Cs₂BaSnBr₂Cl₄ (I4/mmm, no. 139), on the lattice of Cs2PbSnBr2Cl4; HSE06@PBE; theoretical band gap 3.8 eV
zirconium titanium nitride (Zr₅TiN₆) (C2/m, no. 12), +1.5% uniaxial strain along [001]; LDA; theoretical band gap 0.0 eV
magnesium chromium selenide (MgCr₄Se₈) (R3m, no. 160), on the lattice of MgCr4S8; LDA; theoretical band gap 0.0 eV
GST-124, freestanding sheet; PBE; theoretical band gap 0.5 eV
strontium aluminum tantalate (P4/mmm, no. 123), +2% biaxial strain in the (001) plane, other dimensions held; PBEsol; theoretical band gap 1.1 eV
ordered Mg₀.₂Zn₀.₈O (R3m, no. 160); r2SCAN; theoretical band gap 1.5 eV [measured: Mg0.2Zn0.8O (alloy, wurtzite, P63mc): optical gap = 3.75 eV (film, 300 K, nominal composition, Mg fraction 0.1725 by EDX, Tauc plot of absorption)]
strontium titanium trioxide (P4mm, no. 99); PBEsol; theoretical band gap 1.9 eV [measured: SrTiO3 (Pm-3m): band gap = 3.2 eV (powder, photoelectrochemical photocurrent spectrum)]
NaGaTe2 (I4/mcm), at 1 GPa; TASK; theoretical band gap 1.0 eV
Ge2As2Te5 (P-3m1), +1.6% biaxial strain in the (0001) plane, other dimensions held; HSE06@PBE; theoretical band gap 0.5 eV
strontium silver gallium oxide (Sr₂AgGaO₄) (P4/mmm, no. 123), on the lattice of Sr2AgInO4; PBEsol; theoretical band gap 0.5 eV
Zn2SSe (P-4m2), +3% biaxial strain in the (100) plane, other dimensions held; PBE0@PBE; theoretical band gap 3.1 eV
boron nitride (P-6m2, no. 187), +3% biaxial strain in the (0001) plane; HSE06@PBE; theoretical band gap 5.5 eV [measured: unstrained BN (P-6m2): optical gap = 6.04 eV (deep-UV cryogenic micro-photoluminescence of the exciton)]